Simulation summary

vdW-DF2 predicts that AlInNSb (R3m) has a density of states within about 0.2 eV of the Fermi energy of 0.239 states/eV per atom.

Measurements on unstrained SiC (F-43m) find a volume of 10.35 Å³/atom (diffraction). EDIP (force field) predicts that 3C-SiC (F-43m) (-1.2% uniaxial strain along [110]) has a volume of 10.3 A^3/atom.

Measurements on AlN (P63mc) find a volume of 10.43 Å³/atom (diffraction). r2SCAN predicts that wurtzite aluminum nitride has a volume of 10.4 A^3/atom.

PBE+rVV10L gives rocksalt tin arsenide (Fm-3m) a density of states within about 0.2 eV of the Fermi energy of 0.330 states/eV per atom, a Fermi-surface average of vF of 14.47 10⁵ m/s, an isotropically averaged Drude plasma energy of 8.705 eV and a (ρλ)_avg over directions of 9.478 10⁻¹⁶ Ω m².

LDA gives AgAl3 (Pm-3m) a density of states within about 0.2 eV of the Fermi energy of 0.337 states/eV per atom.

Experimentally, MgS (Fm-3m) has a volume of 17.61 Å³/atom (diffraction). r2SCAN+D3(BJ) gives rocksalt magnesium sulfide a volume of 17.2 A^3/atom.

Experimentally, CaSe (Fm-3m) has a = 5.91 Å (rocksalt) and a density of 3.806 g/cm³. PBEsol gives rocksalt calcium selenide a unit cell dimension a of 5.862 Å, a ρ of 3.925 g/cm^3, a mean NN distance of 2.931 Å, a shortest Se–neighbor distance in the first coordination shell of 2.931 Å and a distance from selenium to the furthest atom in its first coordination sphere of 2.931 Å.

LDA predicts that GaN3ScY (P3m1) has a theoretical band gap of 0.67 eV.

r2SCAN predicts that TiNbWAl5 (P4/mmm) has a ρ of 6.046 g/cm^3, a mean NN distance of 2.770 Å, a unit cell dimension a of 3.917 Å, a unit cell dimension c of 8.225 Å and a W-site bond length averaged over the 12 nearest neighbours of 2.815 Å.

r2SCAN+D4 gives Tl (P63/mmc) (at 2 GPa) a density of states within about 0.2 eV of the Fermi energy of 0.393 states/eV per atom and a Fermi-surface average of vF of 11.98 10⁵ m/s.

As measured, PbSe (Fm-3m) has a bulk modulus of 54 GPa (cubic, from single-crystal elastic constants). LDA predicts that B1 lead selenide has a B0 of 59 GPa.

GW (G0W0 from PBE) predicts that AsB2Sb (R3m) has a theoretical lowest direct band-gap energy E_dir of 2.134 eV.